DFT results

HSE06 predicts that Y3ScO6 (space group R-3) has a calculated least direct gap of 6.22 eV.
GGA-PBE gives K2LiAlSb2 (space group Ibam) a calculated least direct gap of 1.20 eV.
HSE06 gives Tl2Cd3(CN2)4 (space group P-3m1) a calculated least direct gap of 2.20 eV.
r²SCAN+U predicts that LiCo2TeO6 (space group R3) has a calculated least direct gap of 2.91 eV.
HSE06 gives ZrSnSe3 (space group Pnma) a calculated least direct gap of 1.19 eV and a calculated band gap with spin-orbit coupling of 1.17 eV. Experimentally, it has a band gap of 1.0 eV (orthorhombic needle-like phase, single crystal, 300 K, spectroscopic ellipsometry) and a band gap of 1.07 eV (orthorhombic needle-like phase, powder, diffuse reflectance).
PBE0 predicts that Lu4B2O9 (space group P21/c) has a calculated least direct gap of 7.20 eV, a density of 8.41 g/cm³ and an energy above competing phases of 32 meV/atom.
HSE06 predicts that Li2DyErSe4 (space group R-3m) (remark: 4f levels left out) has a calculated least direct gap of 3.16 eV.
r²SCAN+U predicts that Mn2PdF6 (space group P42/mnm) has a calculated least direct gap of 1.64 eV.
HSE06 predicts that SrLa2ON2 (space group Immm) has a calculated least direct gap of 1.69 eV, a density of 6.23 g/cm³ and an energy above competing phases of 24 meV/atom.
HSE06 predicts that CsKSn2 (space group P42/n) has a calculated least direct gap of 1.22 eV.
HSE06 gives Y2Se3 (space group C2/m) a calculated least direct gap of 2.54 eV and a density of 4.77 g/cm³. Experimentally, Y2Se3 (Fddd) has a density of 5.13 g/cm³.
r²SCAN predicts that TiO2 (space group Pbcn) has a calculated least direct gap of 2.71 eV. Measurements on TiO2 (anatase, I41/amd) find a smallest direct gap of 3.5 eV.
HSE06 predicts that Cs3BP2 (space group Immm) has a calculated least direct gap of 2.32 eV.
HSE06 gives IrAsTe2Cl (space group P21) a calculated least direct gap of 1.20 eV.
r²SCAN gives CuAlSi2P4 (space group I-4) (treated as non-magnetic) a calculated least direct gap of 1.22 eV.
r²SCAN+rVV10 gives zinc-blende CuI a calculated least direct gap of 1.67 eV. When it is measured, the band gap is 2.95 eV (298 K).
r²SCAN+U+rVV10 predicts that Ca2FeSeCl4 (space group P-1) has a calculated least direct gap of 1.94 eV.
HSE06 gives 4H-AgI a calculated least direct gap of 2.57 eV. Experiment gives AgI (wurtzite, P63mc) a band gap of 2.8 eV (300 K).
HSE06 gives PdSeS (space group Pca21) a calculated least direct gap of 1.47 eV. When PdSeS (alloy, Pbca) is measured, the band gap is 0.65 eV.
HSE06 predicts that NaAgTe (space group P-6m2) has a calculated least direct gap of 0.98 eV.
HSE06 predicts that Rb3YF6 (space group Fm-3m) has a calculated least direct gap of 7.88 eV.
r²SCAN+U predicts that Ca2FeWO6 (space group P-1) has a calculated least direct gap of 1.25 eV.
GGA-PBE gives CsCrCl4 (space group C2/c) a calculated least direct gap of 1.75 eV.
HSE06 gives Na2BaSnS4 (space group I-42d) a calculated least direct gap of 2.90 eV. In experiments on it, the band gap is 3.27 eV (powder).